DFT results

Within PBEsol, La2MnCoGe2 (P-4m2, no. 115) (remark: doubtful) is found to have a largest spin moment on one atom of 2.004 μB. Within PBE, Co2AgPd (P-6m2, no. 187) (4 + 4 superlattice) is found to have a density of 9.863 g/cm³, a mean distance to the nearest neighbour of 2.662 Å, a lattice constant a of 2.705 Å, a lattice constant c of 35.29 Å, a mean distance from Ag to its 12 nearest neighbours of 2.740 Å and a mean distance from Pd to its 12 nearest neighbours of 2.668 Å. BaPtAl (P-6m2) was studied in PBE (remark: doubtful: it includes the strain energy of another functional's geometry), where its energy of formation equals -0.70 eV/atom. RuPtIr2Co2 (Pm, no. 6) (1 + 1 superlattice) was studied in LDA, where its density equals 17.25 g/cm³, its mean distance to the nearest neighbour equals 2.519 Å, its lattice constant a equals 4.606 Å, its lattice constant b equals 2.645 Å, its lattice constant c equals 6.309 Å and its β of the conventional cell equals 90.31 °. BaSrZrSnO6 (P4mm, no. 99) (1 + 1 superlattice) was studied in PBEsol, where its density equals 6.272 g/cm³, its mean distance to the nearest neighbour equals 2.214 Å, its lattice constant a equals 4.138 Å, its lattice constant c equals 8.208 Å, its mean distance from Sn to its 6 nearest neighbours equals 2.057 Å and its mean distance from Zr to its 6 nearest neighbours equals 2.071 Å. Within r²SCAN+D3(BJ), a sheet of TaS2 (two layers, parallel, S over S) is found to have a lattice constant a of 3.370 Å, a mean distance to the nearest neighbour of 2.466 Å, a height between the outermost atoms of 9.530 Å and a spacing of the two layers' centres of 6.496 Å. BTaO4 (I41/amd) was studied in RPBE, where its calculated band gap equals 3.72 eV. FeSeS (Pmn2_1, no. 31) was studied in MACE-MPA-0 (machine-learned potential), where its bulk modulus equals 137 GPa. InGa3As4 (Pmm2, no. 25) was studied in PBEsol, where its lattice constant a equals 4.076 Å, its lattice constant b equals 8.169 Å, its lattice constant c equals 5.759 Å, its density equals 5.400 g/cm³, its mean distance to the nearest neighbour equals 2.473 Å and its mean distance from As to its 4 nearest neighbours equals 2.499 Å. Within PBE+D3(BJ), a 2D sheet of InSe (two layers, turned 180°, Se over In) is found to have an ionization energy of 5.66 eV. Experiment gives TiSe2 (P-3m1) a volume of 21.80 Å³/atom (diffraction). Within rev-vdW-DF2, 1T-TiSe2 (P-3m1, no. 164) is found to have a volume of 21.9 Å³/atom. AlAg (Pmma, no. 51) (1 + 1 superlattice) was studied in MS2, where its density of states within about 0.4 eV of the Fermi level equals 0.273 states/eV per atom. InGaAl2N4 (P3m1, no. 156) (3 + 3 superlattice) was studied in PBEsol, where its volume equals 11.9 Å³/atom. Within PET-OMAD-S (machine-learned potential), NbSiC2 (P6_3mc, no. 186) is found to have a volume of 12.2 Å³/atom. Within HSE06@PBE, a 2D sheet of Sb2SeTe2 (two layers, parallel, Te over Sb) is found to have a calculated smallest direct gap of 0.732 eV. Fe2CoNi2 (Cm, no. 8) was studied in PBE, where its mean distance from Fe to its 12 nearest neighbours equals 2.524 Å. As measured, Co (P63/mmc) has an ordered moment of 1.71 μB (powder, for Co) and a plasma energy of 3.97 eV (Drude fit by eye to infrared optical constants). As measured, Co (P63/mmc) has a product of resistivity and mean free path of 12.2 10⁻¹⁶ Ω m² (film, by Fuchs' model, Fuchs-Sondheimer fit of resistivity against thickness). Within PBEsol, hcp Co (P63/mmc) is found to have a largest spin moment on one atom of 1.552 μB, a Drude plasma energy (mean over directions) of 6.327 eV, a Drude plasma energy (in the basal plane) of 6.097 eV, a Drude plasma energy (along c) of 6.764 eV, a resistivity times mean free path, ρλ (mean over directions) of 6.049 10⁻¹⁶ Ω m² and a resistivity times mean free path, ρλ (in the basal plane) of 7.059 10⁻¹⁶ Ω m². Within PBE, Pb3CdSe2S2 (R3m) (2 + 2 superlattice) is found to have a volume of 27.2 Å³/atom. Measurements on GaP (F-43m) find a shear modulus of 55.3 GPa (isotropic average of measured elastic constants), a Young's modulus of 139 GPa (polycrystal, 298 K), a C11 of 141.2 GPa (cubic ZnS structure), a C12 of 62.03 GPa (zinc blende, 300 K), a C44 of 70.47 GPa (single crystal, 300 K) and a Poisson's ratio of 0.31 (single crystal). Within GFN1-xTB (tight binding), cubic GaP is found to have a shear modulus (Hill average) of 39.46 GPa, a Young's modulus (Hill average) of 99.35 GPa, an elastic constant C11 of 105.6 GPa, an elastic constant C12 of 50.26 GPa, an elastic constant C44 of 50.08 GPa and a Poisson's ratio (Hill average) of 0.259. Within HSE06, a 2D sheet of BiSbSeTe2 (two layers, turned 180°, Te over Sb) is found to have a calculated smallest direct gap of 0.830 eV. MnFeCo2Pt2Ni2 (Pmmm, no. 47) (1 + 1 superlattice) was studied in PET-OMat-S (machine-learned potential), where its volume equals 12.5 Å³/atom. Within HSE06@PBE, a 2D sheet of PtS2 (two layers, turned 180°, S over S) is found to have an ionization energy of 6.62 eV. Within MACE-MPA-0 (machine-learned potential), Al3Ga3P4As2 (Cm) (1 + 1 superlattice) is found to have a shear modulus (Hill average) of 40.04 GPa, a Young's modulus (Hill average) of 103.7 GPa, a highest zone-centre vibration of the computed cell of 407.4 cm⁻¹, a Poisson's ratio (Hill average) of 0.295, a Vickers hardness (empirical estimate) of 6.045 GPa and a longitudinal speed of sound in a polycrystal of 6.208 km/s. PtNiGe2 (Pmn2_1, no. 31) was studied in optB88-vdW, where its density of states within about 0.4 eV of the Fermi level equals 0.351 states/eV per atom.